At the PBE+rVV10L level, a 2D sheet of 3R-MoS2 (3 ML) (remark: doubtful) shows an ionisation energy of 5.51 eV. As measured, MoS2 (2H monolayer, P63/mmc) has an ionisation energy of 6.02 eV (monolayer, UPS). According to HSE06@PBE, the (11-20) face of Na3LiS4 (P-6m2, #187) (t_film = 10.8 Å) has an ionisation energy of 4.86 eV. According to PBE+D3(BJ), a 2D sheet of YCl3 (C2/m, #12) (1 monolayer) has an ionisation energy of 8.34 eV. According to HSE06@PBE, a 2D sheet of Ga6Te3Se2S (remark: doubtful) has an ionisation energy of 5.29 eV. According to GGA-PBEsol, the (11-20) face of Cd5S2SeTe2 (R3m, #160) (t_film = 6.5 Å) has an ionisation energy of 5.54 eV. At the DFT-LDA level, a 2D sheet of 3R-MoTe2 (2 ML) (remark: doubtful) shows an ionisation energy of 4.34 eV. When MoTe2 (P63/mmc) is measured, the ionisation energy is 4.9 eV ((0001) face, photoemission). At the HSEsol level, a 2D sheet of Bi4Sb4SeS3Te8 (remark: doubtful) shows an ionisation energy of 5.21 eV. At the PBE+D3(BJ) level, a 2D sheet of InGaSe2 (P-3m1, #164) (4 ML) shows an ionisation energy of 5.47 eV. According to GGA-PBE, the (010) face of Ga3AlAs4 (Cm, #8) (t_film = 8.2 Å) has an ionisation energy of 5.08 eV. At the GGA-PBE level, the (311) face of α-Sn (Fd-3m, #227) (d_slab = 10.0 Å, hydrogen termination) shows an ionisation energy of 4.82 eV. According to vdW-DF-cx, a 2D sheet of SnBiSbSe4 (R3m, #160) (1 monolayer) (remark: doubtful) has an ionisation energy of 5.72 eV. According to GGA-PBEsol, the (11-20) face of SnGe4SeTe4 (R3m, #160) (t_film = 6.3 Å) has an ionisation energy of 4.73 eV. At the HSE06@PBE level, a 2D sheet of WMoSSe3 (Cm, #8) (2 ML) shows an ionisation energy of 5.52 eV. According to GGA-PBE, the (010) surface of Mg4CdO5 (Immm) (6.6 Å film) has an ionisation energy of 5.00 eV. According to DFT-LDA, a sheet of Hf3S5Se (R3) (1 layer) has an ionisation energy of 6.36 eV. According to WC, the (001) face of orthorhombic SrCuO2 (t_film = 4.0 Å) has an ionisation energy of 4.01 eV.